MgZnO2 (space group P-3m1) (+1.2% uniaxial strain along [11-20]) was studied in HSE06@PBE, where its theoretical E_gap equals 3.7 eV. As measured, MgZnO2 (alloy, P63mc) has a band gap of 4.5 eV (film).